First-principles data

HSE06@PBE run on α-Si3N4 (P31c), +1.5% biaxial strain in the (0001) plane finished: calculated VBM–CBM gap = 5.80 eV [experimental value: unstrained Si3N4 (P31c): optical gap 5.6 eV (powder, diffuse reflectance edge)]
r2SCAN meta-GGA run on BaSrFeBiO6 (F-43m), +1% uniaxial strain along [110] (remark: not the ground state) finished: calculated VBM–CBM gap = 0.00 eV
DFT (PBEsol) run on SnSiO4 (C2/m) finished: calculated VBM–CBM gap = 2.19 eV
LDA (VWN) run on TiSnS4 (P-3m1) finished: calculated VBM–CBM gap = 0.25 eV
DFT (PBEsol) run on Zr3GeO8 (Immm), +2% uniaxial strain along [010] finished: calculated VBM–CBM gap = 1.98 eV
B3LYP run on GeInSb3S7 (P3m1), on the lattice of GeBiSb3S7 finished: calculated VBM–CBM gap = 1.56 eV
GLLB-SC run on CdZn2S3 (Imm2), +0.5% biaxial strain in the (100) plane finished: calculated VBM–CBM gap = 2.79 eV
HSEsol run on HfSnZr2O6S2 (Fmm2) finished: calculated VBM–CBM gap = 3.06 eV
DFT (PBEsol) run on Cd3HgSTe3 (Pm) finished: calculated VBM–CBM gap = 0.00 eV
GW (G₀W₀@PBEsol) run on Mg2SSe (P-4m2), +3.6% biaxial strain in the (001) plane, other dimensions held finished: calculated VBM–CBM gap = 3.92 eV
r2SCAN meta-GGA run on YCrGe3 (P63/mmc), spins alternating (0001) planes finished: calculated VBM–CBM gap = 0.00 eV
HSE06@PBE run on SnPtS4 (P2/m) finished: calculated VBM–CBM gap = 1.25 eV